Calculated properties

dicobalt germanide (Co2Ge) [Pnma, No. 62] by GGA-PBEsol (remark: doubtful) → heat of formation -0.2 eV atom⁻¹
W2MoS6 [P3m1, No. 156], +3% biaxial strain parallel to (0001) by LDA → volume 18 Å³ per atom
Zn2GaAl3O8 [R-3m, No. 166], fixed Zn2InAl3O8 cell by GGA-PBEsol → static dielectric constant 11
W3ReS6Se2 [P3m1, No. 156] by GFN1-xTB (tight binding) (remark: doubtful: it relaxed to a cell whose proportions differ from the given one's by over 8%) → density of states within about 0.4 eV of the Fermi energy 0.259 states/eV per atom, GH 26.30 GPa, E_VRH 67.71 GPa, elastic stiffness constant C11 138.4 GPa, elastic stiffness constant C12 42.48 GPa, elastic stiffness constant C13 14.37 GPa
SnGeSeTe [P4/mmm, No. 123] by PET-MAD-S 1.6 (machine-learned potential) (remark: without LO-TO splitting) → top zone-centre optical mode 107 cm-1
LiBiZr2O6 [P4/mmm, No. 123] by SevenNet-0+D3(BJ) (machine-learned potential) → heat of formation -2.5 eV atom⁻¹
Co4AgCu3 [I4/mmm], +2.4% uniaxial strain along [001] by optB86b-vdW → net magnetization 0.9 Bohr magnetons per atom
Ta2WMoSe8 [Imm2, No. 44] by r²SCAN → computed bandgap 0.0 eV
Al3P2As [P3m1, No. 156], -3.6% biaxial strain parallel to (0001) by GFN1-xTB (tight binding) → volume 20 Å³ per atom
In5PAs4 [Cm], -1.5% biaxial strain in the (001) plane by AM05 → volume 28 Å³ per atom
ordered GaP0.5Sb0.5 [P-4m2, No. 115] by r2SCAN+rVV10 → volume 24 Å³ per atom
Ni3Au2Cd3 [Pmmm], +2.25% shear strain between [100] and [001] by SevenNet-l3i5 (machine-learned potential) → ΔE vs. the undeformed cell 0.999 meV per atom, shearing stress (τ) 0.875 GPa
Mn2FeCo [P4/mmm], -2% uniaxial strain along [001] by revPBE → net magnetization 1.8 Bohr magnetons per atom
PtS2 [P-3m1], -1.5% uniaxial strain along [11-20] by HSE → computed bandgap 0.6 eV; vs measured: unstrained PtS2 (P-3m1): band gap = 0.7 eV (powder, quoted from Hulliger)
InNaO [P4/mmm, No. 123] by GGA-PBEsol → density of states within about 0.2 eV of the Fermi energy 0.224 states/eV per atom, Fermi velocity averaged over the Fermi surface 5.531 10⁵ m/s
BaSrF2Cl2 [Imma, No. 74], +1.5% strain along [001], no Poisson relaxation by r²SCAN → directional harmonic mean hole mass ⟨1/mh*⟩⁻¹ 1.800 m_e, ΔE vs. the undeformed cell 0.645 meV per atom, tension-positive uniaxial stress 0.951 GPa
W3MoSe6Te2 [Pmm2] by PBE+D3(BJ) (remark: without LO-TO splitting) → top zone-centre optical mode 316 cm-1
Zr2Ni [I4/mcm, No. 140], pressure: 6 GPa by optB88-vdW → density of states within about 0.2 eV of the Fermi energy 1.003 states/eV per atom
TiFeSb [F-43m, No. 216] by MACE-MPA-0 (machine-learned potential) → heat of formation -0.4 eV atom⁻¹
elemental phosphorus (P), 2D slab, uniaxially strained by +1.6% along a shortest lattice vector, transverse dimensions unchanged by PET-OMat-S (machine-learned potential) → wavenumber of the lowest-lying optical phonon at the Brillouin zone centre (negative if imaginary) 129.1 cm-1
SnGeSb4Te8, 2D slab, uniaxial strain of +1% parallel to the shortest primitive vector by rev-vdW-DF2 → electron band mass 0.10 m_e
chalcopyrite beryllium silicon nitride, +1.6% strain along [001], no Poisson relaxation by mBJ → electron band mass 0.42 m_e
ScLaO3 [C2/c, No. 15] by GGA-PBEsol → volume 13 Å³ per atom; vs measured: ScLaO3 (Pnma): volume = 13.31 Å³/atom (diffraction)
SrBiO2I [Cmcm, No. 63], -1% biaxial strain parallel to (010) by GGA-PBE → ΔE vs. the undeformed cell 1.621 meV per atom, average in-plane stress (tensile positive) -1.093 GPa
Sn3SiC4 [P-43m] by SevenNet-l3i5 (machine-learned potential) → volume 15 Å³ per atom
Ga4TeSeS2 [P3m1] by PBE+D3(BJ) → volume 24 Å³ per atom
AuSbS2 [P3m1, No. 156], pressure: 2 GPa by LDA → computed bandgap 0.0 eV
HfTa3O8 [Pmmm], -4.5% uniaxial strain along [010], other dimensions held by GGA-PBEsol → average nearest-neighbor distance ⟨dNN⟩ 1.983 Å, shortest O–neighbor distance in the first coordination shell 1.936 Å, d_max from O to its first coordination shell 2.086 Å
YLuSi2O7 [C2, No. 5] by GGA-PBEsol → computed bandgap 4.7 eV
MgCdHgSe3 [P3m1, No. 156] by LDA → heat of formation -0.6 eV atom⁻¹
LuYHg6 [R-3m] by MACE-MPA-0 (machine-learned potential) → incompressibility 57 GPa
GeSiCSn [Pmn2_1, No. 31] by HSE → computed bandgap 0.7 eV